Calculated properties

Calculations on rhombohedral V₂CGe (R3m) with LDA (VWN) (remark: doubtful: it includes the strain energy of another functional's geometry) yield an energy relative to the P63/mmc structure of 27.41 meV/atom. With rVV10, we obtain for Sn3SSe5 (P3m1) a bulk modulus of 35 GPa. Calculations on Mg3NSb (Pm-3m) (+0.8% biaxial strain in the (001) plane) with DFT-HSE06 yield a calculated smallest direct gap of 1.503 eV. When Mg3NSb (Pm-3m) is measured, the smallest direct gap is 1.3 eV (film, 295 K, optical absorption onset). Calculations on tetragonal AgCu₃Cl₄ (I4̄2m) (+1.6% equibiaxial strain in (001)) with DFT-PBEsol yield a lowest optical phonon at the zone centre (negative if imaginary) of 18.47 cm⁻¹. Calculations on rhombohedral ZnYAsO (R3̄m) with r2SCAN0 yield a calculated smallest direct gap of 2.413 eV. In experiments on ZnYAsO (P4/nmm), the band gap is 1.9 eV (optical). With DFT-PBEsol, we obtain for trigonal SnAg₂Au (P3m1) a lowest optical phonon at the zone centre (negative if imaginary) of 35.49 cm⁻¹. With HISS, we obtain for Cd5S2Se2Te (R3m) a mean electron effective mass of 0.15 m_e. With DFT-PBEsol, we obtain for orthorhombic Sn₂Cu₅In (Amm2) (remark: doubtful) a density of states within about 0.2 eV of the Fermi level of 0.236 states/eV per atom. Calculations on tetragonal InLiS₂ (P4̄m2) with PET-MAD-S 1.6+D3(BJ) (machine-learned potential) yield an elastic constant C44 of 24.62 GPa, a Poisson's ratio (Hill average) of 0.319, a longitudinal speed of sound in a polycrystal of 4.472 km/s, a transverse speed of sound in a polycrystal of 2.304 km/s and an elastic Debye temperature of 273.3 K. With DFT (LDA), we obtain for tetragonal CuSbSiTe₄ (I4̄) a lowest optical phonon at the zone centre (negative if imaginary) of 41.78 cm⁻¹. Calculations on trigonal V₂Nb₄C₃ (P31m) with HISS yield a volume of 12.7 Å³/atom. Calculations on triclinic AlBiCu₂OSe₃ (P1) with GW (G0W0@HSE06) yield a calculated band gap of 0.98 eV. With DFT-r2SCAN, we obtain for Rb2HgTe (Fm-3m) a lowest optical phonon at the zone centre (negative if imaginary) of 36.15 cm⁻¹. Calculations on monoclinic Zn₂Pb₃Se₂Te₃ (Cm) with DFT-PBEsol yield a shear modulus (Hill average) of 11.64 GPa, a Young's modulus (Hill average) of 29.56 GPa, a highest zone-centre vibration of the computed cell of 235.8 cm⁻¹, a Poisson's ratio (Hill average) of 0.270, a longitudinal speed of sound in a polycrystal of 2.311 km/s and a transverse speed of sound in a polycrystal of 1.297 km/s. With HISS, we obtain for VFeSb (P63/mmc) (+1.5% uniaxial strain along [1-100]) a density of states within about 0.2 eV of the Fermi level of 0.354 states/eV per atom. With MACE-MPA-0 (machine-learned potential), we obtain for orthorhombic V₆B₃C (Amm2) a volume of 9.7 Å³/atom.